Within PET-OMat-S (machine-learned potential), pyrite-type PtP$_2$ is found to have a B$_0$ of 165 GPa. Hf$_2$SnV$_2$Te$_{10}$ (hafnium tin vanadium telluride) (space group No. 164) was studied in rVV10, where its B$_0$ equals 31 GPa. Within PBEsol, intermetallic MoCo$_2$Al (space group No. 225) is found to have a B$_0$ of 218 GPa. Within PET-MAD-S 1.6+D3(BJ) (machine-learned potential), Cs2SnBr4I2 (space group I4/mmm) is found to have a B$_0$ of 14 GPa. Within r2SCAN, intermetallic Au$_3$Cu$_4$In$_2$ (space group No. 12) is found to have a B$_0$ of 131 GPa. Within r2SCAN, BaRhO$_6$Br (space group No. 149) is found to have a B$_0$ of 102 GPa. RhNi3Ag2 (space group Amm2) was studied in PET-OMat-S (machine-learned potential), where its B$_0$ equals 153 GPa. Within rVV10, C$_6$H$_6$Br$_2$N$_2$O (space group No. 2) is found to have a B$_0$ of 17 GPa. Within r2SCAN, NpB2 (space group P6/mmm) (remark: doubtful) is found to have a B$_0$ of 138 GPa. Within MACE-MPA-0 (machine-learned potential), LaYTa$_2$O$_8$ (lanthanum yttrium tantalum oxide) (space group No. 5) is found to have a B$_0$ of 138 GPa. Within SevenNet-l3i5 (machine-learned potential), intermetallic RuNi$_6$Cu$_5$ (space group No. 71) is found to have a B$_0$ of 174 GPa. Within PBEsol, intermetallic Mn$_2$Zn$_5$Ga (space group No. 55) is found to have a B$_0$ of 112 GPa. PtS$_2$ (platinum sulfide) (space group No. 164) (same cell size and shape as NiS$_2$) was studied in vdW-DF-cx, where its B$_0$ equals 128 GPa. Within SevenNet-0 (machine-learned potential), Rb$_2$BaZn$_2$S$_4$ (rubidium barium zinc sulfide) (space group No. 12) is found to have a B$_0$ of 25 GPa. Within SevenNet-l3i5+D3(BJ) (machine-learned potential), orthorhombic Cs2TiI3Cl3 (space group Fmm2) is found to have a B$_0$ of 12 GPa. Within SevenNet-0 (machine-learned potential), SiGe$_{11}$ (space group No. 21) is found to have a B$_0$ of 48 GPa. Cs$_2$YScTe$_4$ (cesium yttrium scandium telluride) (space group No. 164) was studied in HSE06, where its B$_0$ equals 29 GPa. Within PET-OMat-S (machine-learned potential), Mn2N (space group Pnnm) is found to have a B$_0$ of 126 GPa. intermetallic Y$_5$ScZn$_6$ (space group No. 71) was studied in PET-MAD-S 1.6 (machine-learned potential), where its B$_0$ equals 64 GPa. Sr2IrO4 (space group P2/m) was studied in r2SCAN, where its B$_0$ equals 88 GPa. In the lab, Sr2IrO4 (I41/acd) shows a bulk modulus of 162 GPa (20 K, synchrotron powder XRD in a diamond anvil cell with helium). BaLiSeF (space group No. 129) was studied in PBEsol, where its B$_0$ equals 45 GPa. intermetallic YPd$_2$Al$_3$ (space group No. 191) was studied in PET-OMat-S (machine-learned potential), where its B$_0$ equals 113 GPa. GdNiO$_2$ (gadolinium nickel oxide) (space group No. 166) was studied in MACE-MPA-0 (machine-learned potential), where its B$_0$ equals 114 GPa. Within PET-MAD-S 1.6+D3(BJ) (machine-learned potential), Ca$_2$Al$_2$S$_5$ (calcium aluminum sulfide) (space group No. 164) is found to have a B$_0$ of 45 GPa.